Computed values

Formula & Space group & Functional & Result & measured \\
\hline
KSbSe2 & P-1 & SCAN & ΔEf -0.76 eV atom⁻¹ & - \\
stannite copper cobalt tin sulphide & - & r²SCAN & site-resolved spin magnetic moment of Co 2.25 Bohr magnetons & - \\
alpha-strontium monoaluminate & - & optB88-vdW & length of lattice vector a 5.196 Å; lattice parameter b 8.844 Å; cell length c 8.448 Å; angle between the a and c axes 93.57 ° & a = 8.444, b = 8.822, c = 5.16 Å (298 K, powder diffraction, on the paper's own axes) \\
α-copper indium selenide & - & HSE & ΔEf -0.59 eV atom⁻¹ & formation enthalpy = -200 kJ/mol \\
hübnerite (manganese tungsten oxide) & - & r2SCAN0 & orientation-averaged shear modulus G 55.6 GPa; polycrystalline Young's modulus E 148 GPa; polycrystalline Poisson's ratio ν 0.333; elastic stiffness constant C11 223 GPa; elastic stiffness constant C12 103 GPa; elastic stiffness constant C13 118 GPa & - \\
rock-salt strontium monoxide & - & rev-vdW-DF2 & orientation-averaged shear modulus G 59.3 GPa; polycrystalline Young's modulus E 146 GPa; polycrystalline Poisson's ratio ν 0.234; elastic stiffness constant C11 183 GPa; elastic stiffness constant C12 45.9 GPa; elastic stiffness constant C13 45.9 GPa & shear modulus = 58.7 GPa, Young's modulus = 142.3 GPa (300 K, Hill average of single-crystal elastic constants), Poisson's ratio = 0.21 (cubic, polycrystal, 293 K), C11 = 160.1 GPa (rock salt, single crystal), C12 = 43.5 GPa (cubic, single crystal, 300 K) \\
BaCrO4 & Pnma & revPBE+D3 & length of lattice vector a 9.085 Å; lattice parameter b 5.650 Å; cell length c 7.385 Å & a = 9.117, b = 5.526, c = 7.335 Å (powder X-ray diffraction at ambient conditions, on the paper's own axes) \\
CrSb2 & Pnnm & BLYP & ΔEf 0.14 eV atom⁻¹ & - \\